Simulation summary

Crystal; Symmetry; Case; expt.; Theory; Remark; Highest optical phonon frequency at Γ [cm⁻¹]
Y2CN2O2; #164; +6.75% shear strain between [11-20] and [1-100]; -; DFT (PBEsol); without LO-TO splitting; 2117
In2S3; R-3c; at 4 GPa; In2S3 (tetragonal defect spinel, I41/amd) at ambient pressure: highest zone-centre phonon = 367 cm⁻¹ (Raman scattering); PET-MAD-S 1.6 (machine-learned potential); without LO-TO splitting; 374
niobium nitride (Nb4N5); #87; -; -; PET-MAD-S 1.6 (machine-learned potential); without LO-TO splitting; 598
Hf-Pt-Pd compound HfPtPd2; #123; -; -; vdW-DF2; without LO-TO splitting; 172
HfTiRuPtSb2; Cc; +2.4% uniaxial strain along [010]; -; r2SCAN meta-GGA; without LO-TO splitting; 253
bismuth copper oxysulfide; #129; -; -; r2SCAN meta-GGA; without LO-TO splitting; 444
lithium strontium antimonide (LiSrSb); #129; -; -; PET-MAD-S 1.6 (machine-learned potential); without LO-TO splitting; 352
cesium ytterbium chloride (Cs2YbCl4); #139; at 4.5 GPa; -; N12; without LO-TO splitting; 323
AgLiHgSiTe4; I-4; -; -; r2SCAN meta-GGA; without LO-TO splitting; 360
cadmium gallate; #111; +1.2% biaxial strain in the (001) plane; -; r2SCAN meta-GGA; without LO-TO splitting; 680
Li6SbO5I; #216; -; -; r²SCAN+D3(BJ)-ATM; without LO-TO splitting; 752
Tl4SiGe3P4; Cm; -; -; PET-MAD-S 1.6 (machine-learned potential); without LO-TO splitting; 360